First-principles data

Crystal & Space group & Case & expt. & Method & Remark & Result \\
\hline
Ga$_{4}$InN$_{2}$As$_{3}$ & R3m & - & - & r2SCAN & - & lowest optical phonon at the zone centre (negative if imaginary) 36.96 cm⁻¹ \\
Li2TlRhO4 & P2/m & - & - & N12 & doubtful: it includes the strain energy of another functional's geometry & formation energy -1.10 eV per atom \\
CdSrCs$_{2}$Cl$_{6}$ & Fm$\bar{3}$m & biaxially strained by -1.6% in the (110) plane & - & r²SCAN+D4 & - & calculated band gap 5.05 eV \\
chalcopyrite SnZnN$_{2}$ & - & - & - & PET-MAD-S 1.6 (machine-learned potential) & - & volume 13.5 Å³ per atom \\
Ti$_{6}$N & P$\bar{3}$1m & biaxially strained by +1.5% in the (0001) plane & - & PET-OMat-S (machine-learned potential) & - & lowest optical phonon at the zone centre (negative if imaginary) 164.8 cm⁻¹ \\
GaCsGeBrCl$_{5}$ & P1 & - & - & PBEsol & - & formation energy -1.24 eV per atom \\
CuInSb & P4/nmm & - & - & r2SCAN & - & density 7.494 g/cm³; mean distance to the nearest neighbour 2.784 Å; lattice constant a 4.566 Å; lattice constant c 6.378 Å; mean distance from the Cu site to its 8 nearest neighbours 2.785 Å \\
InZnAgLi & F$\bar{4}$3m & - & - & PET-OMAD-S (machine-learned potential) & - & bulk modulus 65 GPa \\
ZnNa$_{4}$ & I4/mmm & - & - & HSE06 & - & elastic constant C44 7.27 GPa; Poisson's ratio (Hill average) 0.320; longitudinal speed of sound in a polycrystal 2.983 km/s; transverse speed of sound in a polycrystal 1.535 km/s; elastic Debye temperature 161.2 K \\
SnTaBa$_{2}$O$_{6}$ & Fm$\bar{3}$m & - & - & r2SCAN & - & calculated band gap 0.00 eV \\
YB2 & I4/mmm & - & - & LDA & - & formation energy 0.39 eV per atom \\
Al2BiSbTe4 & P2/m & at 2 GPa & - & MACE-MPA-0 (machine-learned potential) & doubtful: it relaxed to a cell whose proportions differ from the given one's by over 8% & volume 27.3 Å³ per atom \\
ZnAg$_{2}$SiS$_{3}$Se & Cm & lattice parameters set to Ag$_{2}$CdSiS$_{3}$Se values & - & DSH & - & calculated band gap 2.00 eV \\
Al$_{2}$NiPt$_{3}$Y$_{2}$ & P3m1 & - & - & r2SCAN & - & density of states within about 0.2 eV of the Fermi level 0.542 states/eV per atom \\
Ag$_{3}$Pd & Pm$\bar{3}$m & - & - & HSE06 & doubtful: it includes the strain energy of another functional's geometry & formation energy -0.11 eV per atom \\
ordered Zr$_{0.5}$Ti$_{1.5}$NS & P3m1 & - & - & HSE06 & - & volume 12.6 Å³ per atom \\
VTiMo2Te8 & Pmm2 & - & - & rVV10 & - & formation energy -0.25 eV per atom \\
ZnSe & - & pressure: 2 GPa & ZnSe (F-43m) at ambient pressure: electronic permittivity 5.9, refractive index 2.44 (in the infrared) & r2SCAN & - & mean electronic relative permittivity 6.377; long-wavelength refractive index (mean over directions) 2.525; birefringence (extraordinary less ordinary index) 0.000 \\
SnPd$_{6}$Ta & P4/mmm & - & - & PBEsol & - & volume 15.3 Å³ per atom \\
Al3P2As & P63mc & on the lattice of Ga3P2As & - & r2SCAN & - & mean distance to the nearest neighbour 2.381 Å; mean distance from the Al site to its 4 nearest neighbours 2.392 Å \\
PbCr2O6 & P-31m & - & - & PBEsol+DMFT & - & largest lasting moment of a d shell in the paramagnet 1.071 μB; largest instantaneous moment of a d shell 1.978 μB; mass enhancement of the quasiparticles 2.302 \\
TiCaF$_{6}$ & Fm$\bar{3}$m & - & TiCaF6 (R-3m): volume 16.99 Å³/atom (diffraction) & LDA & - & volume 16.6 Å³ per atom \\
In$_{2}$Te & Cmcm & biaxially strained by -1% in the (100) plane & - & r2SCAN & - & longest distance from Te to its first shell of neighbours 3.160 Å; strain normal to the (100) plane 0.761 % \\
MgCdGe2P4 & I-4 & - & - & r2SCAN & - & hole mass (harmonic mean over directions) 0.288 m_e; shear modulus (Hill average) 37.50 GPa; Young's modulus (Hill average) 96.14 GPa; highest zone-centre vibration of the computed cell 385.0 cm⁻¹; energy of mixing from MgGeP2 and CdGeP2 in the I-42d structure -2.048 meV/atom; Poisson's ratio (Hill average) 0.282 \\